First-principles data

crystal; space group; case; theory; remark; result; expt.
NSc; P63mc, No. 186; at the lattice parameters of InN; PBEsol; -; "Voigt–Reuss–Hill shear modulus 52.18 GPa; E_VRH 133.6 GPa; elastic stiffness c11 185.3 GPa; elastic stiffness c12 79.77 GPa; elastic stiffness c13 68.29 GPa"; -
zinc-blende SiGe; F-43m; -; PBEsol; -; "Voigt–Reuss–Hill shear modulus 56.32 GPa; E_VRH 137.4 GPa; energy relative to the P3m1 phase -4.96 meV per atom"; -
As2Ga3Sb; I-4m2, No. 119; -; PET-MAD-S 1.6 (machine-learned potential); -; "Voigt–Reuss–Hill shear modulus 37.21 GPa; E_VRH 92.01 GPa; elastic stiffness c11 114.0 GPa; elastic stiffness c12 19.70 GPa; elastic stiffness c13 40.80 GPa; elastic stiffness c33 92.89 GPa"; -
Al2As3In2P; Pm, No. 6; -; r2SCAN; -; "Voigt–Reuss–Hill shear modulus 37.61 GPa; E_VRH 95.50 GPa; Hill-averaged Poisson ratio 0.270; empirically predicted hardness HV 5.679 GPa; longitudinal wave velocity of the polycrystalline aggregate 5.138 km s⁻¹"; -
NaCl-type SSn; -; -; PBE; -; "Voigt–Reuss–Hill shear modulus 31.56 GPa; E_VRH 79.66 GPa; elastic stiffness c11 134.1 GPa; elastic stiffness c12 16.60 GPa; elastic stiffness c44 20.27 GPa; Hill-averaged Poisson ratio 0.262"; SSn (Pnma): shear modulus 23.1 GPa (at room temperature, from the speeds of sound, on a sintered polycrystal), Young's modulus 39.6 GPa (ultrasonic pulse echo), Poisson's ratio 0.37 (ultrasonic pulse echo)
2H-SiC; P63mc; -; PBEsol; -; "Voigt–Reuss–Hill shear modulus 184.7 GPa; E_VRH 433.8 GPa; energy relative to the R-3m phase -332.4 meV per atom; Hill-averaged Poisson ratio 0.174; empirically predicted hardness HV 27.89 GPa"; "SiC (6H, P63mc): Knoop hardness 2480 kgf/mm²; SiC (phase not stated): shear modulus 192 GPa, Poisson's ratio 0.17 (dense ceramic); SiC (α (6H), P63mc): Young's modulus 450 GPa"
Sn7Si; P-43m; -; PBE; doubtful; "Voigt–Reuss–Hill shear modulus 18.04 GPa; E_VRH 47.06 GPa; elastic stiffness c11 62.30 GPa; elastic stiffness c12 28.84 GPa; elastic stiffness c44 18.98 GPa; Hill-averaged Poisson ratio 0.304"; -
BeZnSeTe; Pmm2; -; PBE+D3(BJ); -; "Voigt–Reuss–Hill shear modulus 18.16 GPa; E_VRH 44.51 GPa"; -
Ag9AuInSn; P4mm, No. 99; -; PET-OMAD-S (machine-learned potential); -; "Voigt–Reuss–Hill shear modulus 28.60 GPa; E_VRH 78.68 GPa; elastic stiffness c11 132.1 GPa; elastic stiffness c12 92.05 GPa; elastic stiffness c13 92.46 GPa; elastic stiffness c33 130.9 GPa"; -
As3BiGa2In2; P3m1, No. 156; -; PET-OMat-S (machine-learned potential); -; "Voigt–Reuss–Hill shear modulus 17.67 GPa; E_VRH 46.61 GPa; elastic stiffness c11 61.05 GPa; elastic stiffness c12 29.77 GPa; elastic stiffness c13 30.84 GPa; elastic stiffness c33 86.63 GPa"; -
CdHgZn2S4; Cm; -; Stillinger-Weber (force field); -; "Voigt–Reuss–Hill shear modulus 33.08 GPa; E_VRH 87.57 GPa; Hill-averaged Poisson ratio 0.324; longitudinal wave velocity of the polycrystalline aggregate 4.873 km s⁻¹; transverse wave speed cT in a polycrystalline solid 2.489 km s⁻¹; elastic Debye temperature θD 295.3 K"; -
C3Sn5; Cm, No. 8; -; PET-OMat-S (machine-learned potential); -; "Voigt–Reuss–Hill shear modulus 33.29 GPa; E_VRH 85.79 GPa; Hill-averaged Poisson ratio 0.289; longitudinal wave velocity of the polycrystalline aggregate 4.233 km s⁻¹; transverse wave speed cT in a polycrystalline solid 2.307 km s⁻¹; elastic Debye temperature θD 278.1 K"; -